First-principles data

formula, space group, case, method, remark, result, expt.
LiGaS2, Pna21, -, LAK, -, volume 20.4 Å³ per atom, volume = 19.90 Å³/atom (diffraction)
Mn3B4, #71, -, PBE0, -, volume 8.8 Å³ per atom, volume = 8.24 Å³/atom (diffraction)
Bi4Si3O12, I-43d, -, RPBE, -, static dielectric constant 15.9, "static permittivity = 13.7 (single crystal, dielectric measurement versus frequency)"
fcc Ca, -, -, DFT (r2SCAN), -, cohesive energy 2.08 eV per atom, "cohesive energy = 1.84 eV per atom (fcc, 0 K)"
Sr2YTaO6, #14, -, PBE+D3, -, formation energy -3.27 eV per atom, -
L12 Ni3Al, -, -, AM05, -, spin moment of Ni 0.24 μB, "ordered moment = 0.075 μB (cubic Cu3Au type (L1_2), for Ni, magnetisation)"
bytízite (Cu3SbSe3), -, -, BEEF-vdW, -, computed least direct gap 0.79 eV, -
rock-salt LiH, -, -, PBE+D3, -, lattice constant a 3.878 Å, a = 4.083 Å (fcc)
Cr2GeC MAX phase, #194, -, PBE0, in its own antiferromagnetic order, net magnetic moment 0.00 μB per atom, -
xenotime HoPO4, -, -, BEEF-vdW, -, volume 12.2 Å³ per atom, volume = 11.86 Å³/atom (diffraction)
CoCO3, #167, -, RPBE, -, elastic constant C33 127 GPa; elastic constant C44 34.4 GPa; elastic constant C66 49.5 GPa, -
tetragonal Pb3O4, -, on the r2SCAN structure, QSGW, -, computed band gap 3.22 eV, band gap = 2.25 eV (red lead)
BiTeCl, #186, -, "HSE06, corrected for spin-orbit coupling", -, formation energy -0.55 eV per atom, "formation enthalpy = -165.2 kJ/mol (298 K, from decomposition vapour pressure data)"
gadolinium gallium garnet (Gd3Ga5O12), -, -, vdW-DF-cx, -, lattice constant a 12.384 Å, a = 12.383 Å (diffraction)
TmPt2, Fd-3m, -, r²SCAN0, -, volume 17.9 Å³ per atom, volume = 17.97 Å³/atom (diffraction)
stephanite (Ag5SbS4), -, on the r2SCAN structure, HSE06 with spin-orbit coupling, -, computed band gap 1.53 eV, band gap = 1.6 eV (stephanite)
LaTi2Al20, Fd-3m, -, r²SCAN+D4, -, net magnetic moment 0.00 μB per atom, -
trirutile NiTa2O6, -, on the r2SCAN+U structure, r²SCAN0, -, computed least direct gap 5.58 eV, -
zircon-type HoVO4, -, -, B3LYP, 4f levels left out, computed least direct gap 4.78 eV, band gap = 3.79 eV (optical absorption)
LaCoGe3, #107, -, MS2, -, volume 18.1 Å³ per atom, volume = 18.67 Å³/atom (diffraction)
monoclinic CuF2, #14, -, revPBE, -, volume 13.6 Å³ per atom, volume = 11.57 Å³/atom (diffraction)
MgIn2S4, #74, on the r2SCAN structure, hybrid DFT (HSE06), -, computed least direct gap 1.98 eV, -
A15 V3Ge, Pm-3n, -, vdW-DF3-opt2, -, isotropic shear modulus 45.1 GPa; isotropic Young's modulus 126 GPa; isotropic Poisson's ratio 0.392; elastic constant C11 247 GPa; elastic constant C12 168 GPa; elastic constant C13 168 GPa, "C11 = 291.4 GPa (A15, single crystal, 298 K), C12 = 113.3 GPa (A15, single crystal, 77 K)"
monoclinic ZnWO4, -, -, r²SCAN0, the highest polar mode's, TO phonon at Γ 908 cm⁻¹, -